First-principles data

## GeSi$_{4}$ [R$\bar{3}$m], -1% equibiaxial strain in (0001)
PET-OMat-S (machine-learned potential) results
cell volume per atom: 20.7 Å^3/atom

## Cu$_{2}$SeBr$_{2}$ [Pmmm], under an applied pressure of 1 GPa
r2SCAN+D3(BJ) results
cell volume per atom: 24.7 Å^3/atom

## SnGe$_{2}$Si$_{5}$ [P3m1], under an applied pressure of 2 GPa
LDA results
cell volume per atom: 21.0 Å^3/atom

## In$_{4}$AsN$_{3}$ [P$\bar{4}$3m]
PET-OMAD-S (machine-learned potential) results
cell volume per atom: 18.2 Å^3/atom

## fluorite-type Sn$_{2}$Pt, -2.4% equibiaxial strain in (001)
GGA-PBE results
cell volume per atom: 23.3 Å^3/atom
experimental value: unstrained Sn2Pt (Fm-3m): volume 22.25 Å³/atom (diffraction)

## sulvanite-type Cu3TaSe4 [P-43m], -0.5% uniaxial strain along [111]
GGA-PBE results
cell volume per atom: 23.3 Å^3/atom

## romarchite (SnO)
r2SCAN+D3(BJ) results
cell volume per atom: 17.2 Å^3/atom
experimental value: volume 17.48 Å³/atom (diffraction)

## AlSb [F$\bar{4}$3m], +2.4% equibiaxial strain in (111)
GGA-PBE results
cell volume per atom: 31.2 Å^3/atom
experimental value: unstrained AlSb (F-43m): volume 28.86 Å³/atom (diffraction)

## ZrWMo2N4 [P2/m], -1.5% uniaxial strain along [010]
PET-MAD-S 1.6 (machine-learned potential) results
cell volume per atom: 10.5 Å^3/atom

## CdMgTe$_{2}$ [P3m1], +0.75% equibiaxial strain in (0001)
GGA-PBEsol results
cell volume per atom: 34.1 Å^3/atom

## CdRb$_{2}$F$_{2}$Cl$_{2}$ [P4/mmm]
LDA results
cell volume per atom: 25.1 Å^3/atom

## Ca2Pd2Ge [Fdd2]
CHGNet 0.3.0 (machine-learned potential) results
cell volume per atom: 21.8 Å^3/atom

## AlPtMo$_{6}$ [P$\bar{4}$m2], uniaxially strained by -3% along [100]
EAM (force field) results
cell volume per atom: 16.0 Å^3/atom

## Ge$_{2}$Sn [P$\bar{3}$m1]
PET-OMat-S (machine-learned potential) results
cell volume per atom: 28.1 Å^3/atom

## AlGaSb$_{2}$ [R3m]
PET-MAD-S 1.6 (machine-learned potential) results
cell volume per atom: 29.2 Å^3/atom

## Ag [Fm-3m]
TPSS results
cell volume per atom: 17.1 Å^3/atom
experimental value: volume 16.87 Å³/atom (diffraction)

## PtFe [R-3m]
EAM (force field) results
remark: not the ground state
cell volume per atom: 13.1 Å^3/atom
experimental value: PtFe (P4/mmm): volume 13.70 Å³/atom (diffraction)

## Rb$_{3}$Cl$_{2}$Br [P$\bar{3}$m1]
PET-OMat-S (machine-learned potential) results
cell volume per atom: 33.8 Å^3/atom

## Pb$_{4}$SSe$_{2}$Te [Pmm2], under an applied pressure of 3 GPa
GFN1-xTB (tight binding) results
cell volume per atom: 25.6 Å^3/atom

## WMoS3Se [Cm]
SevenNet-0+D3(BJ) (machine-learned potential) results
cell volume per atom: 17.8 Å^3/atom

## PbSnGe$_{2}$Si$_{16}$ [Pm], +1.5% equibiaxial strain in (001)
GFN1-xTB (tight binding) results
cell volume per atom: 23.9 Å^3/atom

## Zn$_{3}$CdS$_{3}$Se [R3m], +2% equibiaxial strain in (0001)
GGA-PBEsol results
cell volume per atom: 21.9 Å^3/atom

## kagome Sn$_{6}$Mn$_{6}$Lu, +1% equibiaxial strain in (0001)
GGA-PBE results
cell volume per atom: 17.8 Å^3/atom

## Ni$_{3}$Si [Pm$\bar{3}$m]
LDA results
cell volume per atom: 10.1 Å^3/atom